tetragonal MgZn$_{3}$O$_{4}$ [I4/mmm], (100) surface plane, 4.3 Å thick layer | HISS | computed band gap E$_{g}$: 3.5 eV; vs experiment: Mg0.25Zn0.75O (alloy, wurtzite, P63mc): band gap = 3.8 eV (film, 300 K, optical absorption)
SnTeS4 [P2/m], sheet, 1 layer | HSE06+D3 | mean nearest-neighbor separation: 2.580 angstrom | thickness t measured between outermost atomic centres: 3.007 angstrom | lattice constant a: 3.705 angstrom | lattice parameter b: 6.446 angstrom
SrMnP [P4/nmm], Re substituting for Mn, 1 in 8 | DFT (r2SCAN) (remark: doubtful) | substitutional energy: -0.5 eV
tetragonal BaLaS$_{2}$F [P4/nmm] | DFT (r2SCAN) | mean atomic volume: 26 A^3/atom